- Sr2Sb2O4BrCl (Pm), 1 + 1 superlattice: hybrid DFT (HSE06) ρ 4.485 g/cm3, nearest-neighbor distance averaged over all atoms 2.290 Å, unit cell dimension a 7.072 Å, b 4.170 Å, c-axis length 7.730 Å, lattice angle β of the conventional cell 103.7 deg
- CsHoS₂ (R3̄m): DFT (r2SCAN) (remark: not the ground state; doubtful: the cell isn't fully relaxed) highest spin magnetic moment among all atomic sites 3.766 μB
- Bi₄Zn₄SrBa (Pmmn), 2/2 superlattice: DFT (r2SCAN) ρ 7.878 g/cm3, nearest-neighbor distance averaged over all atoms 2.870 Å, unit cell dimension a 4.972 Å, b 10.91 Å, c-axis length 10.27 Å, average distance d_avg from Ba to the 16 nearest atoms 3.754 Å
- CdMgTe₂ (C2/m): MACE-MPA-0 (machine-learned potential) formation energy from the elements -0.55 eV per atom
- B19 IrW (Pmma): OFR2 (remark: doubtful: it includes the strain energy of another functional's geometry) formation energy from the elements -0.29 eV per atom
- PtNiCo₆ (P4/mmm), 2/2 superlattice: DFT (PBEsol) electronic DOS in a window of about ±0.4 eV centered on the Fermi energy 1.131 states/eV per atom, spin polarization around the Fermi energy -62.58 %, highest spin magnetic moment among all atomic sites 1.723 μB
- NiCoPdMoGe₂ (P4mm), 1/1 superlattice: PET-OMat-S (machine-learned potential) volume per atom 13.9 Å^3/atom
- TiSiO₄ (I4₁/amd): hybrid DFT (HSE06) volume per atom 9.6 Å^3/atom
- U₂SOTe₂ (P4̄m2), 1/1 superlattice: DFT (LDA) magnetic moment per atom 0.66 μB/atom
- Rh₃Co₃V₂ (R3̄m), 1/1 superlattice: DFT (LDA) electronic DOS in a window of about ±0.4 eV centered on the Fermi energy 0.956 states/eV per atom
- MnP-type PdSi (Pnma): HSE12 volume per atom 14.6 Å^3/atom [lab value: volume 14.65 Å³/atom (diffraction)]
- ZnMgO₂ (P4/mmm), 1/1 superlattice: PBEsol0 compression modulus 192 GPa
- Ti4Cu3Ni3 (Cmme), 2 + 2 superlattice: DFT (PBEsol) ρ 7.170 g/cm3, nearest-neighbor distance averaged over all atoms 2.468 Å, unit cell dimension a 4.366 Å, b 13.50 Å, c-axis length 8.772 Å, average distance d_avg from Cu to the 14 nearest atoms 2.746 Å
- 1T-NbS₂: rVV10 formation energy from the elements -1.15 eV per atom [lab value: NbS2 (phase not stated): formation enthalpy -356 kJ/mol (298.15 K)]
- LaBr₂I (P2₁/m): DFT (r2SCAN) hole eff. mass (directional harmonic avg.) 0.979 m₀
- Sc₄SbAsS₂ (R3̄m), 1/1 superlattice: hybrid DFT (HSE06) formation energy from the elements -1.68 eV per atom
- AuW₃ (Pm3̄n): SCAN electronic DOS in a window of about ±0.4 eV centered on the Fermi energy 0.632 states/eV per atom
- SiGeO₄ (P222₁), 4/4 superlattice: DFT (PBEsol) calculated E_gap 4.05 eV
- MnSeTe, two-dimensional structure, bilayer, 0° twist, Se atop Te: mTASK electronic DOS in a window of about ±0.2 eV centered on the Fermi energy 0.383 states/eV per atom, spin polarization around the Fermi energy 71.45 %, highest spin magnetic moment among all atomic sites 3.950 μB
- Zr₃N (R3̄c): DFT (r2SCAN) ρ 6.541 g/cm3, nearest-neighbor distance averaged over all atoms 2.266 Å, unit cell dimension a 5.670 Å, c-axis length 15.74 Å, average distance d_avg from Zr to the 2 nearest atoms 2.266 Å
- AgScS2 (I-42d): SCAN (remark: doubtful: it includes the strain energy of another functional's geometry) formation energy from the elements -1.32 eV per atom
- CaCe3Se4 (Cmmm): hybrid DFT (HSE06) magnetic moment per atom 0.39 μB/atom
- Cd₂SiGeN₄ (P222₁), 2/2 superlattice: hybrid DFT (HSE06) calculated E_gap 2.59 eV
- HfZrB (P2/c), 2 + 2 superlattice: DFT (PBEsol) volume per atom 16.1 Å^3/atom